Calculated properties

ordered Ge₀.₂₅Sn₀.₇₅Se in Cm, under 2 GPa / rev-vdW-DF2 / calculated density 6.095 g/cc / nearest-neighbor distance averaged over all atoms 2.814 Å / mean radius of the first coordination shell around the selenium site 2.883 Å
MnWAl₂ in P4/mmm / PET-OMat-S (machine-learned potential) / VRH shear modulus G 72.18 GPa / E_Hill 184.2 GPa / stiffness matrix element C11 178.8 GPa / stiffness matrix element C12 94.77 GPa / stiffness matrix element C13 120.4 GPa / stiffness matrix element C33 226.2 GPa
HfSnS₄ in P3m1 / PET-OMAD-S+D3(BJ) (machine-learned potential) / volume 20.9 Å³ per atom
indium monosulfide, atomically thin sheet, uniaxial strain of -1.6% in the sheet plane, transverse to the shortest primitive vector / DFT-PBE / electron affinity 4.60 eV
Y2ScInN4 in P2/m, -2.4% biaxial strain in the (001) plane, other dimensions held / DFT-PBEsol / direction-averaged hole mass m_h (harmonic mean) 0.423 m_0 / total energy per atom referenced to zero strain 22.70 meV/atom / avg. in-plane stress (+ = tension) -11.95 GPa
ordered Ba₀.₅Sr₀.₅TiO₃ in P4/mmm, uniaxial [110] strain of +2% / DFT-PBE / volume 12.8 Å³ per atom
alpha-cristobalite silica in P4₃2₁2 / DFT-PBE (remark: without LO-TO splitting) / ω_max(Γ) 1173 1/cm; vs experimental value: highest zone-centre phonon 1196 cm⁻¹ (powder, infrared spectroscopy)
SbNbO₄ in P1̄, lattice fixed to that of AsNbO₄ / DFT-r2SCAN / lowest optical phonon frequency at Γ (imaginary shown as negative) 55.40 1/cm / mean high-frequency relative permittivity 5.266 / directionally averaged long-wavelength refractive index 2.295; vs experimental value: unstrained SbNbO4 (stibiocolumbite, Pna21): refractive index 2.3977 (at 589 nm, least principal value, natural mineral, may contain Ta)
InGaScAlO₆ in R3, uniaxial [0001] strain of +0.5% / DFT-PBEsol (remark: doubtful) / direction-averaged hole mass m_h (harmonic mean) 2.646 m_0
Ta₄WS₁₀, atomically thin sheet / DFT-PBEsol / calculated band-gap energy 0.00 eV
ordered Cd₀.₅Zn₀.₅O in P3m1, -1.5% equibiaxial strain in (0001) / DFT-PBEsol / volume 13.7 Å³ per atom
orthorhombic tungsten diphosphide, uniaxial [010] strain of +2% / DFT-PBE / volume 15.1 Å³ per atom; vs experimental value: unstrained WP2 (Cmc21): volume 14.64 Å³/atom (diffraction)
YAlN2 in P3m1 / DFT-PBEsol / incompressibility 138 GPa
CdSb in P63mc / PW91 / D(E) averaged from about 0.2 eV below to about 0.2 eV above E_F 0.523 states/eV per atom / average Fermi velocity 7.018 10⁵ m/s
ordered LiTa₀.₅Nb₀.₅O₃ in R3 / HSE06@PBE / calculated direct band gap 6.045 eV
CoPtNi in Imm2 / DFT-PBEsol / largest Ni–ligand distance in the first coordination shell 2.659 Å
MoSTe in R3m, uniaxial [11̄00] strain of +2% / r2SCAN+D3(BJ) / volume 21.3 Å³ per atom
Pb3Nb2SnO9 in Cm / DFT-r2SCAN / mean radius of the first coordination shell around the niobium site 1.986 Å
BaAg₂PAs in I4mm / DFT-PBEsol / enthalpy of formation -0.48 eV atom⁻¹
Ta4Al3C6 in P63/mmc / DFT-r2SCAN / D(E) averaged from about 0.4 eV below to about 0.4 eV above E_F 0.176 states/eV per atom
ZrSSe, atomically thin sheet / DFT-PBEsol / calculated direct band gap 1.097 eV
ordered In₀.₇₅Ga₀.₂₅Te₀.₅Se₀.₅ in P3m1, +0.8% equibiaxial strain in (0001) / HSE06@PBE (remark: doubtful: a single step from semilocal orbitals may not be sound here) / calculated direct band gap 0.273 eV
wurtzite cadmium telluride in P6₃mc / DFT-PBEsol / volume 34.2 Å³ per atom; vs experimental value: CdTe (F-43m): volume 34.01 Å³/atom (diffraction)
Sc₂ZnSnO₆ in P6̄m2, under 8 GPa / DFT-HSE06 / calculated direct band gap 1.890 eV